First-principles data

crystal	symmetry	functional	atomic volume [Å³ per atom]	experiment
CoPt	P-3m1	DFT (PBEsol)	13.1	CoPt (P4/mmm): volume = 13.34 Å³/atom (diffraction)
YAsSe	Pnma	PET-OMAD-S+D3(BJ) (machine-learned potential)	20.7	-
TiPdSi	P-62m	PET-MAD-S 1.6 (machine-learned potential)	14.7	-
NbIr2	I41/amd	OFR2	15.1	-
AgRa2ReS6	Fm-3m	PET-MAD-S 1.6 (machine-learned potential)	24.8	-
K2CuO2	I4/mmm	DFT (r2SCAN)	19.5	-
CaEuFe4Si4	Cmmm	DFT (PBEsol)	15.0	-
La2Ni2Zn	C2/m	DFT (r2SCAN)	20.3	-
CdPbS2	P4/mmm	DFT (LDA)	22.4	-
ordered Sn0.5Ge0.5S0.5Te0.5	Pm	r2SCAN+rVV10	26.5	-
La2YSb3O8I2	I4mm	DFT (PBEsol)	18.0	-
Ca2Fe2P2CN	Imma	hybrid DFT (HSE06)	14.3	-
ordered Zn0.5Hg0.5Se	Cm	hybrid DFT (HSE06)	26.1	-
BaMgAl2Si	Imm2	DFT (r2SCAN)	23.7	-
WPd12	Im-3	EAM (force field)	15.9	-
GaAl2NP2	Imm2	MACE-MPA-0 (machine-learned potential)	17.1	-
K2In2AsP	P-1	PET-MAD-S 1.6+D3(BJ) (machine-learned potential)	29.4	-
Pb4GeTe5	R-3m	DFT (r2SCAN)	33.2	-
AuAl	Pnma	PET-OMAD-S (machine-learned potential)	17.0	-
Cr5Ir4	I4/mmm	hybrid DFT (HSE06)	12.6	-
MgY4Te5	I4/m	DFT (PBEsol)	27.7	-
CmO2	Fm-3m	DFT (PBEsol)	12.8	-
Au2GaSn2	Cmc21	DFT (r2SCAN)	24.1	-
PbSn2ZnSe4	P1	DFT (PBEsol)	26.7	-
AgAu3Hg4Se4	P-1	PET-MAD-S 1.6 (machine-learned potential)	26.9	-
PdCu5	Cmmm	SevenNet-l3i5 (machine-learned potential)	12.5	-
Ba3Fe2PbO9	P-3m1	SevenNet-l3i5 (machine-learned potential)	14.2	-
Cs2InBr2Cl3	Fmm2	DFT (PBEsol)	37.2	-
In4Al2P3Sb2As	R3	PET-OMAD-S (machine-learned potential)	26.7	-
Al2AsBi	I-42d	DFT (LDA)	26.2	-
A15 Nb3In	-	PET-MAD-S 1.6 (machine-learned potential)	18.8	volume = 18.64 Å³/atom (diffraction)
LaLuCu2O6	R32	DFT (r2SCAN)	11.0	-